DFT results

PBE+D3(BJ) predicts that a two-dimensional crystal of TiSnS2Se2 in C2/m (1 layer) has a mean NN distance of 2.526 angstrom, a thickness t measured between outermost atomic centres of 3.287 angstrom, a unit cell dimension a of 3.521 angstrom and a b-axis length of 6.431 angstrom.
r²SCAN+D4 gives the (11-20) surface plane of ordered In0.5Al0.5Sb in P3m1 (4.5 Å film) a VBM depth below vacuum of 5.39 eV.
PET-OMat-S (machine-learned potential) predicts that a neutral Sc-on-In antisite defect in YScInN3 in P3m1 (24-atom cell, from the pure elements) has a formation energy E_f of -4.23 eV.
rigid-ion Morse (force field) predicts that ordered Mg0.75Zn0.25O in Pm-3m has a ΔH_mix relative to MgO (Fm-3m) and ZnO (Fm-3m) of 2.530 meV/atom.
MACE-MPA-0 (machine-learned potential) gives VW2Si4Ge2 in Cm a ΔH_f of -0.27 eV per atom.
r2SCAN meta-GGA predicts that a H dopant on a N site (next to 2 Nb and 4 Ti) in Ti2NbVN4 in Pmmm (12.5% H) has an electronic DOS in a window of about ±0.4 eV centered on the Fermi energy of 0.543 states/eV per atom.
Experiment gives SnF2 (P212121) a volume of 18.11 Å³/atom (diffraction). DFT (PBEsol) gives stannous fluoride in P4_12_12 a V/N of 17.4 Å³ per atom.
AM05 predicts that ordered Hg0.5Zn0.5S in P3m1 (remark: doubtful: it includes the strain energy of another functional's geometry) has a ΔH_f of -0.41 eV per atom.
DFT (PBE) gives an As dopant on a P site in indium phosphide (1 in 16) a unit cell dimension a of 5.972 angstrom, a ⟨d_NN⟩ (dopant site, 4-fold coordination) of 2.651 angstrom and a volume change per atom of 0.696 %.
DFT (PBEsol) gives a neutral Co vacancy defect (4-fold site) in Co3Al2GeO8 in Imm2 (28-atom cell, from the pure elements) a formation energy E_f of 0.17 eV.
DFT (PBE) gives ordered Sn0.125Si0.875C in Pm a calculated largest E_g near the Fermi energy of 1.502 eV and a calculated gap between the highest occupied and lowest unoccupied levels of 1.502 eV.
HSE06@PBE gives the (010) surface of GeHfO4 in P21/m (7.8 Å film) a calculated minimum vertical band gap of 5.754 eV.
As measured, Fe (Im-3m) has a volume of 11.70 Å³/atom (8 K, diffraction). DFT (PBE) gives bcc iron a V/N of 11.5 Å³ per atom.
DFT-LDA gives the (010) surface of Ga3As2Sb in Imm2 (18.8 Å film) a calculated E_gap of 0.30 eV.
DFT (PBEsol) gives the (10-10) surface plane of Ta5NbN6 in P-62m (9.0 Å film) a work function φ of 4.70 eV.
In experiments on bulk CdS (sphalerite, F-43m), the band gap is 2.42 eV (298 K). DFT-LDA gives the (110) surface plane of zinc-blende cadmium sulphide in F-43m (6.3 Å film) a calculated E_gap of 1.56 eV.
DFT (PBEsol) gives a neutral interstitial H atom in ytterbium in Fm-3m (27-atom cell) (remark: doubtful; 4f moments left out) a total magnetic moment per cell of 0.013 Bohr magnetons and a maximum site-projected spin moment of 0.000 Bohr magnetons.
r2SCAN meta-GGA gives the (110) surface of B2 AlNi in Pm-3m (4.1 Å film) (remark: doubtful: it includes the strain energy of another functional's geometry) a surface energy γ of 1.84 J m-2.
revPBE gives TiAu3 in I4/mmm a calculated E_gap of 0.00 eV.
PET-MAD-S 1.6 (machine-learned potential) gives the (110) surface of Li2MgCd in Fm-3m (4.7 Å film) a surface energy γ of 0.64 J m-2.
r²SCAN+rVV10 predicts that SnBiSbTe4 in C2/m has a V/N of 33.5 Å³ per atom.
PBE+D3 gives a two-dimensional crystal of t-barium tetrafluorostannate (1 layer) an electron affinity (EA) of 1.00 eV.
DFT (PBEsol) gives the (100) surface of TiNbO4 in Cmmm (13.2 Å film) a mean NN distance of 1.908 angstrom, a film thickness measured between the outermost atomic centers of 12.79 angstrom and a min. internuclear distance of 1.810 angstrom.
r2SCAN meta-GGA predicts that ordered CdTe0.75Se0.25 in P6_3mc (remark: doubtful: it includes the strain energy of another functional's geometry) has a ΔH_f of -0.60 eV per atom.
SevenNet-0 (machine-learned potential) gives Ge substituting for Ga (site 2 of 4) in Ga7P6As in Cm (1 in 14) a substitution energy E_sub of 0.76 eV.
r2SCAN meta-GGA gives the (100) surface plane of KMgBi in P4/nmm (12.2 Å film) a VBM depth below vacuum of 3.66 eV.
r²SCAN+SOC gives a neutral Ge-on-Si antisite (next to 1 Mo, 5 Si and 4 W) in W2MoGeSi5 in Cm (27-atom cell) an electronic DOS in a window of about ±0.4 eV centered on the Fermi energy of 0.115 states/eV per atom.
r²SCAN+D4 gives a neutral interstitial H atom in ordered Sb2S1.5Te1.5 in Cm (30-atom cell, from the pure elements) (remark: doubtful: it includes the strain energy of another functional's geometry) a formation energy E_f of 1.36 eV.
DFT (PBEsol) predicts that a neutral Mn-on-Zn antisite defect in MnZnTe2 in P-4m2 (32-atom cell, from the pure elements) has a formation energy E_f of 1.01 eV.
DFT (PBEsol) gives the (010) surface of CoNiSi2 in Pmc21 (17.3 Å film) an electronic DOS in a window of about ±0.2 eV centered on the Fermi energy of 0.424 states/eV per atom.
As measured, bulk BN (h-BN, P63/mmc) has a band gap of 6.1 eV. HSE06@PBE predicts that the (11-20) surface plane of wurtzite boron nitride (3.8 Å film) has a calculated E_gap of 3.58 eV.
DFT (PBE) predicts that the (100) surface plane of Mn2Cu3 in C2/m (3.7 Å film) has a magnetic moment of 1.70 μ_B/atom.